Formula, Space group, Case, Method, Result
SnV2O6, P-31m, -, r2SCAN, bulk elastic modulus 225 GPa
tetragonal Cr4B, "P-4m2, tetragonal", without spin polarization, r2SCAN, cell volume per atom 10.1 A^3/atom
orthorhombic CaZn2CoTe4, "Pmn2_1, orthorhombic", -, r2SCAN, cell volume per atom 29.2 A^3/atom
2H-BaMnO3, "P6_3/mmc, hexagonal", -, "a Pourbaix diagram (r2SCAN+U, with tabulated energies of ions and oxides)", "maximum percentage of non-O, non-H atoms lost to dissolution or gas evolution at pH 14 from 0.6 to 1.5 V 100 %; volume ratio of oxygen-containing solid products to the parent phase at its least stable potential between 0.6 and 1.5 V at pH 14 0.00; maximum aqueous decomposition free energy ΔG_pbx between 0.6 and 1.5 V at pH 14 0.14 eV per atom"